hybrid DFT (HSE06) predicts that V_Ni× in LaScNi2Sn2 (C2/m, monoclinic) (24 atoms/cell) has a DOS near E_F (about ±0.4 eV) of 0.416 states/eV per atom.
HSE06+D3 predicts that an ultrathin sheet of Li2TeCl6 (P-31m, trigonal) (2L) has a calculated band gap E_g of 3.75 eV.
rVV10 gives Mo_Se× in NbMoSeTe3 (P3m1, trigonal) (24 atoms/cell) a DOS near E_F (about ±0.4 eV) of 0.286 states/eV per atom, a total spin magnetic moment of the cell of 0.000 μB and a maximum spin magnetic moment on a single atom of 0.000 μB.
BEEF-vdW gives the Sr2MgNiIn6 (10-10) surface (P-3m1, trigonal) (t_film = 12.0 Å) a calculated band gap E_g of 0.00 eV.
r²SCAN+SOC gives the Y2Pt4InAl (10-10) surface (P-3m1, trigonal) (t_film = 3.8 Å) a calculated band gap E_g of 0.00 eV.
DFT (r2SCAN) gives Pb2SnSe3 (Cmmm) a volume per atom of 28.8 Å³ per atom.
PET-OMat-S (machine-learned potential) gives SrRh2B2 (Fddd) a volume per atom of 15.3 Å³ per atom. Measurements on SrRh2B2 (Fddd) find a volume of 15.02 Å³/atom (diffraction).
DFT (r2SCAN) predicts that V_O× (site 5 of 5) in Ba2OsHO6 (Cm, monoclinic) (supercell size: 30 atoms, reference: pure elements) (remark: not the ground state; doubtful) has an energy of formation of 2.10 eV.
HLE17 predicts that an ultrathin sheet of Bi2Te3 (bismuth telluride) (R3m, rhombohedral) (1-layer slab) has an electron affinity χ of 5.43 eV. When Bi2Te3 (R-3m) is measured, the electron affinity is 5.2 eV.
EAM (force field) gives PtCu4Ni2 (P-1) a VRH shear modulus G of 67.75 GPa, a VRH-averaged elastic modulus E of 179.0 GPa, an ω_max(Γ) of the simulation cell of 277.7 1/cm, a ΔE_mix vs. R-3 PtNi6 and R-3 PtCu6 of 8.886 meV atom⁻¹, a polycrystalline Poisson's ratio ν (Hill average) of 0.321 and a longitudinal acoustic velocity (polycrystalline average) of 4.690 km/s.
hybrid DFT (HSE06) predicts that Ta_Ir× in Ta4IrC2 (Cmcm, orthorhombic) (supercell size: 42 atoms, reference: pure elements) (remark: doubtful: it includes the strain energy of another functional's geometry) has an energy of formation of 2.42 eV.
DFT (PBEsol) gives the (001) surface of Cd3O2Cl2 (P21/c) (11.9 Å film) an electron affinity χ of 4.89 eV.
hybrid DFT (HSE06) gives the IrPdSi2 (110) surface (Pmc2_1, orthorhombic) (t_film = 9.0 Å) (remark: doubtful: it includes the strain energy of another functional's geometry) a surface energy σ of 1.63 J/m2.
DFT (PBEsol) gives Ta2Ti5WMo4 (I4/mmm, tetragonal) (remark: doubtful: the cell and its end members may not have kept one structure) a ΔE_mix vs. P4/mmm TaW3Mo2 and P4/mmm TaTi3Mo2 of 5.947 meV atom⁻¹.
PET-MAD-S 1.6 (machine-learned potential) gives Pb2Sn4S4TeSe (Cm) an E_f of -0.48 eV/atom.
TASK predicts that an ultrathin sheet of AlB3N2P2 (Cm, monoclinic) (2L) has an absorptance of the freestanding film at 589 nm of 0.000 % and an absorptance of the freestanding film at 193 nm of 23.12 %.
BEEF-vdW gives Mo_Al× in Ti3MoAl2 (P-3m1, trigonal) (supercell size: 54 atoms, reference: pure elements) (remark: doubtful: it includes the strain energy of another functional's geometry) an energy of formation of 0.41 eV.
DFT (PBEsol) predicts that Au2ZnGa2 (P-3m1, trigonal) has a DOS near E_F (about ±0.2 eV) of 0.271 states/eV per atom.
DFT (r2SCAN) predicts that the (110) surface of SrCa2Al (P4/mmm) (10.7 Å film) has a vacuum work function of 2.74 eV.
r²SCAN+SOC gives the Sc3SbSe2 (010) surface (C2/c, monoclinic) (t_film = 17.6 Å) (remark: doubtful: it includes the strain energy of another functional's geometry) a surface energy σ of 0.88 J/m2.
rVV10 gives TaSnSe2 (P-6m2, hexagonal) a DOS near E_F (about ±0.2 eV) of 0.420 states/eV per atom and a Fermi velocity averaged over the Fermi surface of 4.628 10⁵ m/s.
SevenNet-l3i5 (machine-learned potential) gives Cu_Cr in L12 CrPt3 (1-in-8 replacement) a substitution energy E_sub of 0.39 eV.
DFT (r2SCAN) gives V_O× (site 2 of 3) in Ba2LaTi2O7 (I4/mmm, tetragonal) (supercell size: 24 atoms, reference: pure elements) an energy of formation of 6.45 eV.
hybrid DFT (HSE06) predicts that the Ir2O2F3 (001) surface (C2/c, monoclinic) (t_film = 5.4 Å) (remark: doubtful) has a calculated band gap E_g of 0.34 eV.